At the PBEsol level, a sheet of BiSbTe3 (-1.5% biaxial strain in its plane) shows a calculated energy band gap of 0.85 eV.
At the PET-OMat-S (machine-learned potential) level, Mn2STe (R-3m) shows a Voigt–Reuss–Hill shear modulus of 33.79 GPa, a Young's modulus E in the Hill approximation of 82.99 GPa, an elastic stiffness c11 of 90.71 GPa, an elastic stiffness c12 of 32.22 GPa, an elastic stiffness c13 of 26.22 GPa and an elastic stiffness c33 of 107.5 GPa.
At the PBE level, L12 Pt3Ga shows a heat of formation of -0.43 eV per atom. In experiments on it, the formation enthalpy is -165 kJ/mol (powder, direct synthesis calorimetry at 1373 K).
At the optB88-vdW level, PtCoSi (P63/mmc) shows a cell volume per atom of 12.8 Å³/atom.
At the r²SCAN+SOC level, TaNb6P7 (R-3m) (remark: doubtful: it includes the strain energy of another functional's geometry) shows a heat of formation of -0.68 eV per atom.
At the HSE06@PBE level, SnSiO4 (#109) shows a calculated energy band gap of 3.98 eV.
At the SevenNet-l3i5 (machine-learned potential) level, tetragonal perovskite SrHfO3 shows a cell volume per atom of 13.9 Å³/atom.
At the r²SCAN level, Ta2VC3 (#71) shows a near-Fermi-level density of states (DOS, window half-width ≈ 0.2 eV) of 0.420 states/eV per atom.